First-principles data

Compound  Space group  System  Method  Remark  Result  experiment
BP  Fmm2, No. 42  -  vdW-DF3-opt2  -  frequency of the highest optical mode at Γ in the computed cell 960.2 cm-1  -
In2CuAuTe4  I-42m, No. 121  -  PBEsol  -  enthalpy of formation -0.19 eV atom⁻¹  -
Al7AuCa2  P4mm, No. 99  -  PBEsol  -  density of states within about 0.2 eV of the Fermi energy 0.234 states/eV per atom; Hill shear modulus 42.24 GPa; Young's modulus E in the Hill approximation 105.5 GPa; c11 106.3 GPa; c12 51.28 GPa; c13 41.54 GPa  -
ordered In0.5Ga2.5BSb4  R3m, No. 160  -  LDA  doubtful: it includes the strain energy of another functional's geometry  enthalpy of formation 0.14 eV atom⁻¹  -
AlGa2Zr  P4/mmm, No. 123  -  LDA  without LO-TO splitting  highest phonon wavenumber at q = 0 (without LO–TO splitting) 300 cm-1  -
ordered Mg0.25Zn0.75O  Pm, No. 6  -  r2SCAN  -  softest optical mode frequency at q = 0 (negative if unstable) 93.15 cm-1; ⟨ε∞⟩ 3.808; polarization-averaged long-wavelength refractive index 1.951  -
Al4YZn  P-3m1, No. 164  lattice parameters set to MgYAl4 values  HSE06  -  theoretical bandgap 0.00 eV  -
Te2SeSO8  Cm, No. 8  -  r2SCAN+D4  doubtful: the cell and its end members may not have kept one structure  TeSO4–TeSeO4 mixing energy (Ima2 endmembers as reference) -1.250 meV/atom  -
hexagonal GaTe  P63/mmc  -  MS2  -  theoretical Eg^dir 1.049 eV  GaTe (P63/mmc): smallest direct gap 1.45 eV (film, optical transmission)
CoAl2  P4/mmm, No. 123  -  PBEsol  -  polycrystalline shear wave velocity 4.296 km/s; Debye characteristic temperature from elastic data 581.5 K  -
Ga2S2Te  I41md  +3% uniaxial strain along [100]  PET-OMAD-S (machine-learned potential)  -  strain energy Es 4.099 meV/atom; uniaxial normal stress (compression negative) 1.328 GPa  -
Nb5Sn  P2/m  -  HSE06  -  average volume per atom 18.3 Å^3/atom  -